GaAlNP (P3m1) | PET-OMat-S (machine-learned potential) | lowest Γ-point phonon frequency excluding acoustic modes (imaginary reported as negative): 110.1 cm-1
Sr2Fe2O5 (P4/mmm) | DFT (PBE) | magnetization M: 0.82 μB/atom
ordered In0.5Ga0.5As (P3m1) | BLYP+D3 | E_f: -0.37 eV atom⁻¹
Ru3Cu2 (P-3m1) | DFT-LDA (remark: doubtful: it includes the strain energy of another functional's geometry) | E_f: 0.95 eV atom⁻¹
TiPBr (P3m1), -0.5% (0001) biaxial strain | GW (G0W0@PBE) | computed minimum vertical band gap: 1.818 eV
MgCdZnS3 (P3m1), +1.2% (0001) biaxial strain | DFT (PBE) | strain along the (0001) plane normal: -0.854 %
ordered AuAl1.25Ga0.75 (P-43m) | optB88-vdW (remark: doubtful: it includes the strain energy of another functional's geometry) | E_f: -0.37 eV atom⁻¹
Ta4WC5 (R-3m), -0.75% (0001) biaxial strain | DFT (PBE) | computed E_gap: 0.00 eV
HfSe2 (Pa-3) | r2SCAN meta-GGA (remark: doubtful: it includes the strain energy of another functional's geometry) | E_f: -1.24 eV atom⁻¹
ZrSiO4 (Cmmm) | DFT (PBEsol) (remark: without LO-TO splitting) | top zone-centre optical mode: 834 cm-1 [measured: ZrSiO4 (zircon, tetragonal, I41/amd): highest zone-centre phonon = 1008 cm⁻¹ (Raman spectroscopy)]
Ni2SeO (P4/mmm), 2.5 GPa | LAK (remark: doubtful) | V/N: 13.6 Å³ per atom
NbS2, 2D form | PET-OMat-S (machine-learned potential) (remark: without LO-TO splitting) | top zone-centre optical mode: 374 cm-1